Computed values

When substitutional Sn on the Al site (SnAl) in Al1 As3 Ga1 In1 in Pmm2, orthorhombic (1/4 substitution) is calculated with r2SCAN, the computed widest gap in the density of states around E_F is 0.718 eV and the computed ε(lowest unoccupied) − ε(highest occupied) is 0.000 eV.
We ran PBE on substitutional P on the O site (PO) in Cr2 O4 Zn1 in I41/amd, tetragonal (1/16 substitution) and found that its computed widest gap in the density of states around E_F is 0.572 eV and its computed ε(lowest unoccupied) − ε(highest occupied) is 0.062 eV.
When substitutional Pb on the In site (PbIn) in a sheet of In1 Te1 (doped with 5.56% lead) is calculated with HSE06, the computed widest gap in the density of states around E_F is 0.883 eV, the computed ε(lowest unoccupied) − ε(highest occupied) is 0.414 eV, the net μ_spin per cell is 1 μ_B and the max. atomic spin moment m_s is 0.147 μ_B.
When a neutral O vacancy defect (VO) (4-fold site) in O4 Si1 Sn1 in Cmmm, orthorhombic (24-atom host supercell) is calculated with PBE+D3, the computed widest gap in the density of states around E_F is 2.248 eV and the computed ε(lowest unoccupied) − ε(highest occupied) is 2.248 eV.
We ran HSE06 on a neutral Cd vacancy defect (VCd) in Al1 Cd1 In1 O4 in Cm, monoclinic ((11-20) biaxial strain ε = -1.6% (indexed on the ordered crystal's axes), 28 atoms per cell) and found that its computed widest gap in the density of states around E_F is 1.769 eV, its computed ε(lowest unoccupied) − ε(highest occupied) is 0.722 eV, its net μ_spin per cell is 2 μ_B and its max. atomic spin moment m_s is 0.501 μ_B.
We ran HSE06@PBE on a neutral F vacancy defect (VF) (1-fold site) in Cs1 F6 Sn1 Tl1 in P3m1, trigonal (27-atom host supercell) and found that its computed widest gap in the density of states around E_F is 2.519 eV, its computed ε(lowest unoccupied) − ε(highest occupied) is 1.858 eV, its net μ_spin per cell is 1 μ_B and its max. atomic spin moment m_s is 0.265 μ_B.
We ran HSE06 on Cd3HgSTe3 in P3m1 and found that its computed widest gap in the density of states around E_F is 0.648 eV and its computed ε(lowest unoccupied) − ε(highest occupied) is 0.648 eV.
We ran PBEsol0 on substitutional Ge on the Bi site (GeBi) in Al2 Bi1 O6 Sc1 in R3, rhombohedral (1/4 substitution) (remark: doubtful) and found that its computed widest gap in the density of states around E_F is 2.244 eV.
We ran rev-vdW-DF2 on substitutional Cd on the In site (CdIn) in Ga3 In1 S4 in P3m1, trigonal (1/4 substitution) and found that its computed widest gap in the density of states around E_F is 0.877 eV and its computed ε(lowest unoccupied) − ε(highest occupied) is 0.000 eV.
When substitutional Sc on the Sr site (ScSr) in Ba1 O2 Sr1 in R-3m, rhombohedral (1/7 substitution) is calculated with LDA, the computed widest gap in the density of states around E_F is 2.156 eV and the computed ε(lowest unoccupied) − ε(highest occupied) is 0.000 eV.
We ran PBE on Hf1 Mg1 O7 Si2 in C2, monoclinic and found that its computed widest gap in the density of states around E_F is 4.855 eV and its computed ε(lowest unoccupied) − ε(highest occupied) is 4.855 eV.
In the lab, undoped HfNCl (β, R-3m) shows a band gap of 3.5 eV (indirect, approximate). We ran PBE+D3(BJ) on substitutional O on the N site (ON) in β-HfNCl (1 in every 8, with +1.6% equibiaxial strain parallel to (0001) in the ordered crystal's frame) and found that its computed widest gap in the density of states around E_F is 2.309 eV and its computed ε(lowest unoccupied) − ε(highest occupied) is 0.000 eV.
When Ge3 N8 Si3 in Pm, monoclinic is calculated with HSE06, the computed widest gap in the density of states around E_F is 4.835 eV and the computed ε(lowest unoccupied) − ε(highest occupied) is 4.835 eV.
We ran HSE06@PBE on neutral antisite Si on the Hf sublattice (SiHf) in C2 Hf1 Si1 in R3m, rhombohedral (28-atom host supercell) and found that its computed widest gap in the density of states around E_F is 2.123 eV and its computed ε(lowest unoccupied) − ε(highest occupied) is 2.123 eV.
We ran HSE06@PBE on Ge1 Hf1 O8 Si1 Sn1 in I-4m2, tetragonal and found that its computed widest gap in the density of states around E_F is 4.096 eV and its computed ε(lowest unoccupied) − ε(highest occupied) is 4.096 eV.
As measured, GeS0.25Se0.75 (alloy, Pnma) has a band gap of 1.27 eV (nanostructure, diffuse reflectance). When Ge4 S1 Se3 in Pm, monoclinic is calculated with HSEsol, the computed widest gap in the density of states around E_F is 1.496 eV and the computed ε(lowest unoccupied) − ε(highest occupied) is 1.496 eV.
Experiment gives Al0.5In0.5N (alloy, wurtzite, P63mc) an optical gap of 2.56 eV (film, sputtered on sapphire, degenerate n-type 10^20-10^21 cm-3, Burstein-Moss shifted). We ran PBEsol on a neutral N vacancy (next to 1 Al and 3 In) in InAlN2 in P3m1 (36-atom cell) and found that its computed widest gap in the density of states around E_F is 1.684 eV and its computed ε(lowest unoccupied) − ε(highest occupied) is 0.000 eV.
When a neutral Ga vacancy in Sc3GaN4 in P4/mmm (32-atom cell) is calculated with r2SCAN, the computed widest gap in the density of states around E_F is 0.727 eV and the computed ε(lowest unoccupied) − ε(highest occupied) is 0.000 eV.
When Ba2 H3 N1 O6 in P-62m, hexagonal is calculated with LDA, the computed widest gap in the density of states around E_F is 2.648 eV and the computed ε(lowest unoccupied) − ε(highest occupied) is 2.648 eV.
Experiment gives undoped Ba1 O6 Ta2 (orthorhombic) a band gap of 4.1 eV. We ran PBEsol on substitutional Cl on the O site (ClO) (site 2 of 3) in Ba1 O6 Ta2 in Pbam, orthorhombic (doped with 4.17% chlorine) and found that its computed widest gap in the density of states around E_F is 2.585 eV and its computed ε(lowest unoccupied) − ε(highest occupied) is 0.000 eV.
We ran PBE on neutral antisite Mg on the Zn sublattice (MgZn) (site 2 of 3) in Cd2 Mg1 O6 Zn3 in P3m1, trigonal (36-atom host supercell) and found that its computed widest gap in the density of states around E_F is 0.439 eV and its computed ε(lowest unoccupied) − ε(highest occupied) is 0.439 eV.
Experiment gives SiC (R3m) a band gap of 2.9 eV (15R, 300 K). When 15R-SiC in R3m, rhombohedral is calculated with LDA, the computed widest gap in the density of states around E_F is 1.988 eV and the computed ε(lowest unoccupied) − ε(highest occupied) is 1.988 eV.
We ran optB88-vdW on In2 Se1 Te1 in P1, triclinic and found that its computed widest gap in the density of states around E_F is 0.476 eV and its computed ε(lowest unoccupied) − ε(highest occupied) is 0.476 eV.
When Zn2GaAl3O8 in R-3m is calculated with HSE06@PBE, the computed widest gap in the density of states around E_F is 5.478 eV and the computed ε(lowest unoccupied) − ε(highest occupied) is 5.478 eV.
When Al2 As1 P1 in R3m, rhombohedral is calculated with HSE06, the computed widest gap in the density of states around E_F is 2.021 eV and the computed ε(lowest unoccupied) − ε(highest occupied) is 2.021 eV.
We ran PBEsol on Cu1 K1 N2 Ti1 in P-4m2, tetragonal and found that its computed widest gap in the density of states around E_F is 1.043 eV and its computed ε(lowest unoccupied) − ε(highest occupied) is 1.043 eV.
When substitutional Al on the Zn site (AlZn) in Mg1 Te3 Zn2 in Imm2, orthorhombic (1/10 substitution) is calculated with PBEsol, the computed widest gap in the density of states around E_F is 1.441 eV and the computed ε(lowest unoccupied) − ε(highest occupied) is 0.000 eV.
In experiments on Al0.2Ga0.8As (alloy, F-43m), the band gap is 1.7 eV (film, host layers of quantum well solar cell). When Al1 As5 Ga4 in I-4, tetragonal is calculated with r2SCAN, the computed widest gap in the density of states around E_F is 1.284 eV and the computed ε(lowest unoccupied) − ε(highest occupied) is 1.284 eV.
Experimentally, O4 Pb3 (P42/mbc) has a band gap of 2.14 eV (red lead). When O4 Pb3 in P42/mbc, tetragonal is calculated with mBJ, the computed widest gap in the density of states around E_F is 1.892 eV and the computed ε(lowest unoccupied) − ε(highest occupied) is 1.892 eV.
We ran PBE on neutral interstitial O (O_i) in Ag2 Cl6 Re1 in R-3, rhombohedral (36-atom host supercell) (remark: not the ground state) and found that its computed widest gap in the density of states around E_F is 0.293 eV and its computed ε(lowest unoccupied) − ε(highest occupied) is 0.125 eV.
When Cd3 Mg2 O6 Zn1 in Cm, monoclinic is calculated with PBEsol, the computed widest gap in the density of states around E_F is 0.357 eV and the computed ε(lowest unoccupied) − ε(highest occupied) is 0.357 eV.
When Pt1 S3 Se1 Sn1 in P3m1, trigonal (at a (0001) biaxial strain of -0.8%, indices referred to the ordered structure's axes) is calculated with HSE06, the computed widest gap in the density of states around E_F is 1.355 eV and the computed ε(lowest unoccupied) − ε(highest occupied) is 1.355 eV.